Calculated properties

formula  symmetry  case  lab value  theory  remark  result
Ge3S2SeTe3  R3  -  -  mBEEF  doubtful: it includes the strain energy of another functional's geometry  ΔEf 0.06 eV per atom
CaAuZn3  I4mm  -  -  SOGGA11  -  electronic density of states near the Fermi level (within about 0.2 eV) 0.487 states/eV per atom
TiMnRhGe  F-43m  +1.6% biaxial strain in the (001) plane  -  PBEsol+DMFT  -  long-time d-shell moment in the paramagnet (maximum over sites) 0.131 Bohr magnetons; highest instantaneous on-site magnetic moment of the d electrons 1.832 Bohr magnetons
SrTe  P63/mmc  at 1.5 GPa  SrTe (Fm-3m) at ambient pressure: smallest direct gap = 3.6 eV (optical spectroscopy)  DFT (PBEsol)  -  theoretical Eg 1.59 eV
Li2CaSi  F-43m  -  -  PET-OMat-S (machine-learned potential)  -  VRH shear modulus G 11.42 GPa; aggregate Young's modulus Y (VRH) 30.92 GPa; elastic tensor component C11 50.63 GPa; elastic tensor component C12 27.41 GPa; elastic tensor component C44 11.30 GPa; polycrystalline Poisson's ratio ν (Hill average) 0.353
ordered In0.25Al0.75N  P3m1  ε_[0001] = +1%, uniaxial  -  DFT (PBEsol)  without LO-TO splitting  highest optical phonon frequency at Γ 799 cm^-1
Cu3AsTe2Se2  C2  -  -  SevenNet-l3i5 (machine-learned potential)  -  atomic volume 24.5 Å³/atom
KTlI2  R3m  +1.5% uniaxial strain along [11-20]  -  r2SCAN meta-GGA  -  static k value 9.4
KMgAuSe2  P2/c  -  -  optB86b-vdW  -  atomic volume 27.0 Å³/atom
PtNO2F6  Cmmm  at 1 GPa  -  r2SCAN+D3(BJ)  doubtful: two programs disagree under rVV10  unit-cell parameter a 6.488 Å
wurtz-stannite Ag2ZnSiS4  -  -  -  DFT (PBEsol)  -  S-wave velocity of the polycrystalline material 2.224 km/s; Debye temperature from elastic constants 274.0 K
Zr3Ti3Ge2Sb  P-62m  -  -  MACE-MPA-0 (machine-learned potential)  without LO-TO splitting  highest optical phonon frequency at Γ 272 cm^-1
PdIn2  Fm-3m  -  -  r2SCAN meta-GGA  -  unit-cell parameter a 6.406 Å; calculated density 8.491 g/cm^3; average nearest-neighbor distance 2.774 Å; mean bond length at the In site for 4-fold coordination 2.774 Å
Hf6PtAl2  P-62m  at 8 GPa  -  r2SCAN meta-GGA  -  change in cell volume -5.388 %
VPtGe  P2_1/m  -  -  PET-OMat-S (machine-learned potential)  without LO-TO splitting  highest optical phonon frequency at Γ 291 cm^-1
BiSb3S4Te2  Cm  ε_[010] = -1%, uniaxial  -  rVV10  -  atomic volume 28.3 Å³/atom
Ca8SnGeP2  I4/mmm  -  -  DFT-LDA  -  electronic density of states near the Fermi level (within about 0.4 eV) 0.395 states/eV per atom; VRH shear modulus G 24.66 GPa; aggregate Young's modulus Y (VRH) 62.20 GPa; max. Γ phonon freq. (computed cell) 228.1 cm^-1; alloy formation enthalpy from the P4/mmm parent compounds Ca4GeP and Ca4SnP 2.715 meV per atom; polycrystalline Poisson's ratio ν (Hill average) 0.261
MgCu2SiS2Se2  C2  -  -  r2SCAN+D3(BJ)  -  directionally averaged hole effective mass (harmonic mean) 0.606 m_e
TaWMo  Amm2  -  -  r2SCAN meta-GGA  -  bulk resistivity at room temperature 4.6 micro-ohm cm
Zr2TiN3  Immm  -  -  r2SCAN meta-GGA  -  atomic volume 11.3 Å³/atom
Ni2CuGa  I4/mmm  -  -  DFT (PBEsol)  -  bulk modulus K 193 GPa
NbRhGe  F-43m  -  -  DFT (PBEsol)  -  elastic tensor component C44 92.05 GPa; polycrystalline Poisson's ratio ν (Hill average) 0.328; polycrystalline P-wave velocity 5.812 km/s; S-wave velocity of the polycrystalline material 2.940 km/s; Debye temperature from elastic constants 380.3 K
LaHS2  P2_1/m  ε_[100] = -3%, uniaxial  -  HSE06 hybrid DFT  -  unit-cell parameter a 5.387 Å; b 4.551 Å; c-axis lattice parameter 7.623 Å; calculated density 3.812 g/cm^3; average nearest-neighbor distance 2.090 Å; shortest H–X distance (X in the first shell) 1.341 Å
LuBrI2  P21/m  +0.75% biaxial strain in the (010) plane  -  r2SCAN+D3(BJ)  -  lowest optical-branch frequency at the BZ center (negative for an imaginary mode) 28.54 cm^-1
Pb2HgZnTe4  Pmm2  -  -  DFT (PBEsol)  -  atomic volume 37.9 Å³/atom
NiAs-type SnCu  P6_3/mmc  -  -  DFT-LDA  -  electronic density of states near the Fermi level (within about 0.2 eV) 0.300 states/eV per atom; Fermi velocity averaged over the Fermi surface 11.52 10⁵ m/s
AgCuAlTe3  P1  -  -  optB86b-vdW  doubtful: it includes the strain energy of another functional's geometry  ΔEf -0.18 eV per atom
vanadium dioxide (VO2)  P6_3mc  -  VO2 (P21/c): formation enthalpy = -717.6 kJ/mol (298.15 K)  DFT (PBEsol)  doubtful: it includes the strain energy of another functional's geometry  ΔEf -2.25 eV per atom
YPt3P  P4mm  -3% (001) biaxial strain  -  HSEsol  without LO-TO splitting  highest optical phonon frequency at Γ 473 cm^-1
TiZr2N  Immm  -  -  PET-MAD-S 1.6 (machine-learned potential)  -  atomic volume 17.1 Å³/atom
TiTa2W5  I4/mmm  -  -  r2SCAN+SOC  -  atomic volume 16.3 Å³/atom
ilmenite nickel titanate  -  ε_[0001] = -1.5%, uniaxial  unstrained NiTiO3 (R-3): saturation moment per atom = 0.446 μB (in a saturating field, 1.5 K, pulsed-field magnetisation)  PBEsol+U  not the ground state  magnetic moment per atom 0.40 μB per atom